DFT results

crystal & symmetry & case & functional & remark & result & expt. \\
\hline
L10 NiCu & P4/mmm & - & DFT-LDA & - & mean magnitude of the group velocity on the Fermi surface 2.977 10⁵ m/s & - \\
fcc calcium metal & - & - & DFT-LDA & - & mean magnitude of the group velocity on the Fermi surface 3.158 10⁵ m/s & - \\
elemental barium-I & - & at p = 4.5 GPa & r2SCAN meta-GGA & - & mean magnitude of the group velocity on the Fermi surface 5.031 10⁵ m/s; ħω_p (directional average) 4.232 eV; (ρλ)_avg over directions 15.21 10⁻¹⁶ Ω m² & - \\
B2 ZrRu & - & +1.5% equibiaxial strain in (001) & r2SCAN meta-GGA & doubtful & mean magnitude of the group velocity on the Fermi surface 6.426 10⁵ m/s & - \\
hcp Zn & P63/mmc & - & WC & - & mean magnitude of the group velocity on the Fermi surface 14.61 10⁵ m/s & - \\
α-elemental magnesium & - & - & r2SCAN meta-GGA & doubtful & mean magnitude of the group velocity on the Fermi surface 10.46 10⁵ m/s & - \\
L12 PdCu3 & Pm-3m & +1.6% equibiaxial strain in (001) & r2SCAN meta-GGA & doubtful & mean magnitude of the group velocity on the Fermi surface 7.452 10⁵ m/s & - \\
L11 PtCu & - & +2% equibiaxial strain in (0001) & GGA-PBEsol & - & mean magnitude of the group velocity on the Fermi surface 6.734 10⁵ m/s; ħω_p (directional average) 6.672 eV; Drude plasma frequency for light polarized in the basal plane 7.492 eV; c-axis Drude plasma frequency 4.616 eV; (ρλ)_avg over directions 8.597 10⁻¹⁶ Ω m²; ρλ figure of merit for basal-plane transport 6.852 10⁻¹⁶ Ω m² & - \\
cubic rhenium(VI) oxide & - & - & GGA-PBEsol & - & mean magnitude of the group velocity on the Fermi surface 8.795 10⁵ m/s; ħω_p (directional average) 5.811 eV; (ρλ)_avg over directions 13.03 10⁻¹⁶ Ω m² & plasma energy 5.5 eV \\
W-Nb-Mo compound WNbMo2 & Fm-3m & lattice fixed to that of TaNbMo2 & GGA-PBEsol & - & mean magnitude of the group velocity on the Fermi surface 7.056 10⁵ m/s; ħω_p (directional average) 7.526 eV; (ρλ)_avg over directions 7.277 10⁻¹⁶ Ω m² & - \\
L12 TiPd3 & - & [001] axis strained uniaxially by +1.6% & r2SCAN meta-GGA & - & mean magnitude of the group velocity on the Fermi surface 2.680 10⁵ m/s; ħω_p (directional average) 2.668 eV; Drude plasma frequency for light polarized in the basal plane 2.637 eV; c-axis Drude plasma frequency 2.728 eV; (ρλ)_avg over directions 31.36 10⁻¹⁶ Ω m²; ρλ figure of merit for basal-plane transport 31.39 10⁻¹⁶ Ω m² & - \\
TiCd & P4/nmm & - & vdW-DF-C09 & doubtful & mean magnitude of the group velocity on the Fermi surface 3.730 10⁵ m/s & - \\